Simulation summary

1. Ba2H2AtCl (P4mm): DFT-PBEsol volume per atom 26.9 Å³ per atom
2. PtS3Se3Zr2 (P3m1): SevenNet-l3i5+D3(BJ) (machine-learned potential) elastic tensor component C44 18.21 GPa, VRH Poisson's ratio 0.288
3. Sc2InAlN4 (P4mm), +2.25% biaxial strain in the (001) plane, other dimensions held: hybrid DFT (HSE06) calculated energy band gap 1.43 eV
4. Ag2AsK2PRb2 (Pm): hybrid DFT (HSE06) ω_max(Γ) of the simulation cell 284.0 cm-1, mixing enthalpy with respect to P21/m RbKAgP and P21/m RbKAgAs 0.730 meV per atom
5. EuILa2O4 (P4/mmm): MACE-MPA-0 (machine-learned potential) (remark: without LO-TO splitting) highest phonon wavenumber at q = 0 (without LO–TO splitting) 463 cm-1
6. AlAsGa3N3 (Pm): DFT-PBEsol calculated energy band gap 0.00 eV
7. BCdMg2N3 (P6_3/mmc): GAM B0 89 GPa
8. AsGa3NP (Imm2): MS-PBEl ΔEf -0.16 eV per atom
9. Ba4AsBr4Cl (Immm): hybrid DFT (HSE06) density ρ 4.087 g/cc, average nearest-neighbor distance ⟨dNN⟩ 3.248 Å, unit-cell parameter a 4.841 Å, lattice parameter b 8.767 Å, unit-cell parameter c 18.75 Å, mean nearest-neighbour (NN) distance of bromine for a coordination number of 4 3.332 Å
10. NaS2Sn (R-3m): OFR2 volume per atom 21.4 Å³ per atom
11. Ge2HfTa2Zr (I4mm), [110] axis strained uniaxially by -0.5%: DFT (r2SCAN) volume per atom 18.4 Å³ per atom
12. Al2SSeTe (Cc): DFT (r2SCAN) lowest zone-centre optic mode frequency (negative when imaginary) 54.99 cm-1, mean electronic dielectric constant ε∞ 4.950, n∞ (orientational average) 2.225
13. ZnCd3O2S2 (C2): DFT-PBEsol electron effective mass 0.07 m_e
14. As5In6P (C222): B1WC calculated minimum direct band gap 0.387 eV
15. ordered LiCl0.75Br0.25 (Pm-3m), (001) plane strained biaxially by -1.2%: DFT (r2SCAN) (remark: without LO-TO splitting) highest phonon wavenumber at q = 0 (without LO–TO splitting) 315 cm-1
16. BiIn2LaTe4 (P2/m): BEEF-vdW G_VRH 14.56 GPa, E_VRH 36.69 GPa, VRH Poisson's ratio 0.260, polycrystalline P-wave velocity 2.743 km/s, polycrystalline shear wave velocity 1.563 km/s, Debye temperature derived from elastic moduli 154.0 K
17. molybdic oxide (MoO3) (P6_3), (10-10) plane strained biaxially by +1.2%: B1WC calculated energy band gap 3.57 eV; vs observed: unstrained MoO3 (Pnma): optical gap = 3.05 eV (direct edge, optical spectra)
18. Ag2SnTe3 (Imm2): DFT-PBEsol Debye temperature derived from elastic moduli 153.1 K
19. BaPdSr3 (Pm-3m): DFT (r2SCAN) unscreened plasma energy averaged over polarisation directions 2.651 eV, direction-averaged ρλ 28.42 10⁻¹⁶ Ω m²
20. Heusler Co2SnTi (Fm-3m): MS2 (remark: doubtful: it includes the strain energy of another functional's geometry) ΔEf -0.57 eV per atom; vs observed: formation enthalpy = -154 kJ/mol (powder, 298 K, high-temperature direct synthesis calorimetry)
21. Pt5W (P-62m), at 1.5 GPa: hybrid DFT (HSE06) calculated energy band gap 0.00 eV
22. Cu3Ir2Pt (P-6m2): DFT-PBEsol elastic tensor component C33 376.4 GPa, elastic tensor component C44 57.08 GPa, VRH Poisson's ratio 0.342, polycrystalline P-wave velocity 4.793 km/s, polycrystalline shear wave velocity 2.349 km/s, Debye temperature derived from elastic moduli 332.6 K
23. BeMg3S2SeTe (Cm), [010] axis strained uniaxially by -1.6%: DFT (r2SCAN) unit-cell parameter a 14.83 Å, lattice parameter b 4.020 Å, unit-cell parameter c 7.087 Å, density ρ 3.110 g/cc, average nearest-neighbor distance ⟨dNN⟩ 2.343 Å, shortest Te–X distance (X in the first shell) 2.470 Å
24. Ba2GaO6Ta (P4/mmm): DFT (r2SCAN) calculated minimum direct band gap 2.096 eV